Task: estimate the PBE+rVV10L result for CoIr3Si4 (space group Pm).
Answer: volume 13.6 Å³/atom

Q: What does r²SCAN give for Tl3AsSe3 (space group R3m)?
A: The volume is 30.1 Å³/atom.
As measured, Tl3AsSe3 (R3m) has a volume of 28.50 Å³/atom (diffraction).

Task: estimate the LDA result for ordered CoGe0.5Si0.5 (space group P21).
Answer: volume 11.1 Å³/atom

Q: What does r²SCAN give for ScIn2GaAl2N6 (space group Cm)?
A: The volume is 12.9 Å³/atom.

Task: estimate the PBEsol result for ordered Hf0.5Zr0.5O2 (space group P21/c).
Answer: volume 12.6 Å³/atom

Task: estimate the SevenNet-0 (machine-learned potential) result for Na2PdF4 (space group P21/c).
Answer: volume 14.6 Å³/atom

Q: What does LDA give for KScO2 (space group R-3m)?
A: The volume is 12.9 Å³/atom.

Q: What does CHGNet 0.3.0+D3(BJ) (machine-learned potential) give for chalcopyrite MgSiAs2?
A: The volume is 22.9 Å³/atom.

Task: estimate the PBE result for HfZrGe2O8 (space group P422).
Answer: volume 10.5 Å³/atom

Q: What does MACE-MPA-0 (machine-learned potential) give for Mn4CoNiCu2Sb4 (space group I-42m)?
A: The volume is 17.9 Å³/atom.

Task: estimate the PET-OMat-S (machine-learned potential) result for Ni3Sn2 (space group Pnma).
Answer: volume 15.3 Å³/atom

Q: What does PET-MAD-S 1.6 (machine-learned potential) give for ordered Ga0.25Al0.75Sb0.25As0.75 (space group Pm)?
A: The volume is 24.5 Å³/atom.

Task: estimate the PBEsol result for ordered AlAs0.25P0.75 (space group P-43m).
Answer: volume 21.0 Å³/atom

Task: estimate the EAM (force field) result for Fe3Ni (space group Cmmm).
Answer: volume 11.4 Å³/atom

Q: What does PBEsol give for Pb5S4Se (space group R-3m)?
A: The volume is 26.2 Å³/atom.

Task: estimate the PET-OMat-S (machine-learned potential) result for LiGe (space group I41/amd).
Answer: volume 16.1 Å³/atom
In the lab, LiGe (I41/a) shows a volume of 17.23 Å³/atom (293 K, diffraction).